Computed values

Formula  Space group  System  Method  Remark  Volume per atom [Å³/atom]  measured
PtSi  P213  -  SevenNet-0 (machine-learned potential)  -  15.1  PtSi (Pnma): volume = 14.79 Å³/atom (diffraction)
BiBrHg2  R-3m  at 2 GPa  PET-MAD-S 1.6 (machine-learned potential)  -  28.8  -
beta-N4Sn3  P63/m  -  PBE  -  17.2  -
3C-CSi  F-43m  -1% biaxial strain in the (001) plane  MS2  -  10.2  unstrained CSi (F-43m): volume = 10.35 Å³/atom (diffraction)
FeMnNi  P3m1  -  PBEsol  -  10.2  -
Mo2Si6W  C222  -1.5% uniaxial strain along [010]  PBEsol  -  13.1  -
Ca6GeO2Sn  P4/mmm  P4/mmm order with 33% unlike pairs  PBEsol  -  21.1  -
Mg2O5Zn3  Cm  -0.5% biaxial strain in the (001) plane  r2SCAN  -  11.8  -
Ba2O6TiZr  Pmm2  +0.75% uniaxial strain along [001]  PBEsol  -  13.8  -
LaO4Ta  P-4m2  -  revTPSS  -  12.6  LaO4Ta (Cmc21): volume = 13.70 Å³/atom (diffraction)
NiTi  P4/mmm  -  PBEsol  -  13.1  NiTi (P21/m): volume = 13.68 Å³/atom (diffraction)
HfNb2CN2  Imm2  +1.2% uniaxial strain along [010]  PET-MAD-S 1.6 (machine-learned potential)  -  11.4  -
InGa3Se4  P3m1  -  PET-OMat-S+D3(BJ) (machine-learned potential)  -  25.6  -
AlInMgO4  R3m  at 4.5 GPa  MACE-MPA-0 (machine-learned potential)  -  11.2  -
O3Y2  R-3  at 2 GPa  SevenNet-0 (machine-learned potential)  -  15.6  O3Y2 (Ia-3) at ambient pressure: volume = 14.91 Å³/atom (diffraction)
O6Si2Sn  C222  -  SevenNet-0 (machine-learned potential)  -  16.6  -
SrPd  Cmcm  -  r2SCAN  -  27.3  -
O9Pb2SnTi3  P4/mmm  at 4 GPa  LDA  -  11.5  -
SeTeW  P3m1  -  PET-MAD-S 1.6+D3(BJ) (machine-learned potential)  -  23.0  -
AgInSn  Cm  +1% biaxial strain in the (010) plane  PET-MAD-S 1.6 (machine-learned potential)  doubtful  23.0  -
wurtzite MgO  P63mc  -  rigid-ion Morse (force field)  -  12.1  MgO (Fm-3m): volume = 9.34 Å³/atom (296 K, diffraction)
AgCl6InKRb  F-43m  -  PET-OMat-S (machine-learned potential)  -  29.1  -
Ru3Ta  Pm-3m  -  PET-OMAD-S (machine-learned potential)  -  14.3  -
NaAgO  I4/mmm  +1% uniaxial strain along [001]  PET-MAD-S 1.6 (machine-learned potential)  -  17.1  unstrained NaAgO (I4/mmm): volume = 17.43 Å³/atom (diffraction)
1T-HfSe2  -  -1.5% biaxial strain in the (0001) plane  r2SCAN+rVV10  -  24.6  -
AlInSb2  P-4m2  +0.5% biaxial strain in the (001) plane  PBEsol  -  31.9  -
HfN2Zr  P-3m1  -  SevenNet-0 (machine-learned potential)  -  12.0  -
MoPdTe4  P2/m  -  r2SCAN+rVV10  -  25.7  -
MgO2Zn  Pm  -  PBE  -  12.3  -
NaCl-type AgCl  -  -  LDA  -  19.1  volume = 21.33 Å³/atom (diffraction)
SrAl2Si2  P-3m1  -  PW91  -  22.8  -
Ti4CoAl7  Pmmm  -  PBEsol  not the ground state  15.1  -